Calculated properties

compound  space group  system  method  remark  result  expt.
ordered Zr0.5Ti0.5O2  I-4m2  -  LDA  -  computed electronic band gap 2.26 eV  Zr0.5Ti0.5O2 (alloy, Pbcn): band gap 3.65 eV (diffuse reflectance at room temperature)
HfSiS  P4/nmm  -  LDA  -  V/N 15.8 Å3/atom  volume 16.52 Å³/atom (diffraction)
CuPt-ordered In0.5Ga0.5P  R3m  at 1.5 GPa  AM05  without LO-TO splitting  maximum zone-center phonon frequency (no LO-TO splitting) 362 cm-1  In0.5Ga0.5P (alloy, F-43m) at ambient pressure: highest zone-centre phonon 372 cm⁻¹ (infrared transmission)
Ca6MnN5  P63/mcm  spins ferromagnetic  PBE+U  -  max. atomic spin moment ms 1.723 Bohr magnetons  -
α-cadmium diphosphide  -  -  r²SCAN  -  computed minimum direct band gap 1.949 eV  CdP2 (P43212): band gap 2.06 eV (single crystal, 300 K)
NaCdC12  P6/mmm  -  PBE  doubtful: it relaxed to a cell whose proportions differ from the given one's by over 8%  electronic DOS in a window of about ±0.4 eV centered on the Fermi energy 0.154 states/eV per atom  -
VWO5  Pmc2_1  -  r²SCAN  -  electronic DOS in a window of about ±0.4 eV centered on the Fermi energy 0.331 states/eV per atom  -
CSi3  R3m  -  PBEsol  -  lowest Γ-point phonon frequency excluding acoustic modes (imaginary reported as negative) 132.4 cm-1  -